Simulation summary

r2SCAN predicts that YCo4B (space group P6/mmm) has a volume of 12 Å³ per atom. Experiment gives it a volume of 12.54 Å³/atom (diffraction).
r2SCAN predicts that TiCu2P (space group I41/amd) has a volume of 13 Å³ per atom.